Q: What does PBE+D3(BJ) give for a (10-10)-oriented wurtzite LiCl surface (6.8 Å slab)?
A: The IP is 7.8 eV.

Task: estimate the GGA-PBE result for the (010) surface of SnGe4Si (Imm2) (8.2 Å film, hydrogen-capped).
Answer: IP 4.4 eV

Task: estimate the GLLB-SC result for cubic K1 Na1 Se1 (F-43m, #216).
Answer: calculated bandgap energy 5.3 eV

Task: estimate the HSE result for a neutral Se vacancy in a sheet of Sn2SeS3 (36-atom cell) (remark: doubtful: the cell's symmetry or starting geometry may have kept it from a lower structure).
Answer: WF 5.1 eV

Task: estimate the HSE03 result for rhombohedral Al2 As1 P1 (R3m, #160).
Answer: calculated bandgap energy 1.9 eV

Q: What does LDA give for a (010)-oriented monoclinic Al2 B3 P5 surface (Cm, #8) (6.8 Å slab)?
A: The IP is 5.7 eV.

Q: What does GGA-PBE give for a (110)-oriented bcc Fe surface (7.9 Å slab)?
A: The net magnetic moment μ is 2.3 μ_B/atom.

Task: estimate the GGA-PBE result for a (0001) film of Ti (about 14 Å thick).
Answer: WF 4.4 eV

Task: estimate the LDA result for a (100)-oriented tetragonal O4 Si1 Sn1 surface (P-421m, #113) (6.7 Å slab).
Answer: IP 7.8 eV

Q: What does vdW-DF give for PbSiGe10 (P1)?
A: The calculated bandgap energy is 0.0 eV.

Task: estimate the rVV10 result for a two-dimensional crystal of orthorhombic GeS (3 layers thick).
Answer: CBM depth below vacuum 3.6 eV
In experiments on GeS (Pnma), the electron affinity is 4.11 eV (photoemission ionisation energy minus band gap).

Q: What does PET-OMat-S (machine-learned potential) give for rhombohedral Bi1 Pt2 Sb1 Y2 (R3m, #160)?
A: The E_f is -1.1 eV per atom.